Compound  Space group  Case  Functional  Remark  Result  expt.
antifluorite Ir₂P  -  -  PBEsol  -  elastic stiffness coefficient c44 54.39 GPa; orientationally averaged unscreened plasma frequency 7.782 eV; mean ρ0 × λ over crystal directions 9.171 10⁻¹⁶ Ω m²; Poisson's ratio (Voigt–Reuss–Hill average) 0.347; longitudinal wave velocity of the polycrystalline aggregate 5.249 km s⁻¹; polycrystalline shear wave velocity 2.538 km s⁻¹  -
BaSnNb2O6  P4/mmm  -  PBE  -  density of states N(E) averaged over approximately EF ± 0.2 eV 0.306 states/eV per atom  -
vacancy-ordered double perovskite Cs2PbCl6  Fm-3m  +0.75% uniaxial strain along [111]  PBE  -  a 10.84 Å; crystallographic density Dx 3.574 g/cc; mean nearest-neighbour (NN) spacing 2.852 Å; minimum first-shell coordination distance d_min of Cl 2.574 Å; longest Cl bond length in the first coordination shell 2.574 Å; average transverse strain -0.187 %  unstrained Cs2PbCl6 (Fm-3m): a = 10.415 Å (experimental value quoted from earlier work)
VTiO₄  Pmc2₁  -  HSEsol  -  largest atomic spin magnetic moment 0.770 μB  -
ordered Sn₀.₂₅Ge₀.₂₅Si₀.₅O₂  Pm  +1% biaxial strain in the (010) plane  PBE  -  strain energy 2.049 meV per atom; avg. in-plane stress (+ = tension) 3.616 GPa  -
AlGa₂As₃  P3m1  -1.6% biaxial strain in the (10-10) plane  TASK  -  calculated Eg 1.60 eV  -
Li2Nb2O3S3  R3  -  PBE  doubtful: it includes the strain energy of another functional's geometry  formation energy from the elements -1.65 eV/atom  -
rock-salt ZnS  Fm3̄m  -  r2SCAN  -  atomic volume 16.2 A^3/atom  ZnS (16-layer polytype, P63mc): volume 19.78 Å³/atom (diffraction)